Simulation summary

At the HSE06 level, a sheet of TeSe2 shows an E_vac − E_VBM of 5.92 eV.

At the r2SCAN level, AgInSe₂(11-20) surface in R3m (4.3 Å thick layer) shows an E_vac − E_VBM of 6.06 eV.

At the rVV10 level, a sheet of AsSe2 in C2 (1 layer) shows an E_vac − E_VBM of 5.34 eV.

At the SCAN+rVV10 level, a 2D form of MgSn₃O₄ shows an E_vac − E_VBM of 5.28 eV.

According to HSE06, Cd₅S₄Se(11-20) surface in R-3m (7.7 Å thick layer) has an E_vac − E_VBM of 5.66 eV.

At the HSE06 level, Bi₂O₂Se(001) surface in C2/c (11.5 Å thick layer) shows an E_vac − E_VBM of 6.60 eV. Measurements on Bi2O2Se (I4/mmm) find an ionisation energy of 5.1 eV (n-type, valence band level).

At the r2SCAN+D3(BJ) level, a sheet of Hf3Ti2Se10 in C2/m (2 layers) shows an E_vac − E_VBM of 5.63 eV.

According to r2SCAN+rVV10, Ga₂Al₂BAs₅(11-20) surface in R3m (3.9 Å thick layer) has an E_vac − E_VBM of 5.63 eV.

At the vdW-DF2 level, the (110) surface of Pb2Sn4S3Se3 in P2/m (3.6 Å film) shows an E_vac − E_VBM of 4.80 eV.

According to SOGGA, In₂AlAs₃(100) surface in C2 (6.3 Å thick layer) has an E_vac − E_VBM of 5.02 eV.

According to r2SCAN, the (11-20) surface of SrZn2P2 in P-3m1 (4.0 Å film) has an E_vac − E_VBM of 4.20 eV. When SrZn2P2 (P-3m1) is measured, the ionisation energy is 5 eV (powder, photoelectron yield spectroscopy).

According to HSE06, Zn₅Se₂Te₃(100) surface in Imm2 (4.2 Å thick layer) has an E_vac − E_VBM of 6.14 eV.

At the HSE06 level, the (100) surface of Ga2AlN2P in Imm2 (5.1 Å film) shows an E_vac − E_VBM of 5.99 eV.

According to AM05, rock-salt SrS(001) surface (17.9 Å thick layer) has an E_vac − E_VBM of 4.19 eV.

According to HSE06, Sc₂Se₂Te(100) surface in Immm (3.9 Å thick layer) has an E_vac − E_VBM of 5.89 eV.

At the r2SCAN level, CdHgZn₃Te₅(010) surface in Cm (6.6 Å thick layer) shows an E_vac − E_VBM of 5.39 eV.

At the HSE12s level, InGaTe₃(010) surface in Cc (6.4 Å thick layer) shows an E_vac − E_VBM of 5.83 eV.

According to r2SCAN, Y₂S₃(010) surface in Pnma (7.7 Å thick layer) has an E_vac − E_VBM of 6.13 eV.

According to PBEsol+D3, PbCdSnS₃(11-20) surface in P3m1 (8.1 Å thick layer) has an E_vac − E_VBM of 4.74 eV.

According to HSE06, double perovskite La₂ZnIrO₆(010) surface (8.6 Å thick layer) has an E_vac − E_VBM of 5.32 eV.

At the HSE06 level, SrPtO₃(11-20) surface in R-3 (11.1 Å thick layer) shows an E_vac − E_VBM of 5.50 eV.

At the PBEsol+U level, CuAsO₄(110) surface in I4₁md (4.5 Å thick layer) shows an E_vac − E_VBM of 8.26 eV.

According to TASK, a 2D form of WMoSe₂Te₂ in C2/m (1L) (remark: doubtful) has an E_vac − E_VBM of 5.44 eV.

According to HSE06, VOF(001) surface in Pnma (10.3 Å thick layer) has an E_vac − E_VBM of 5.91 eV.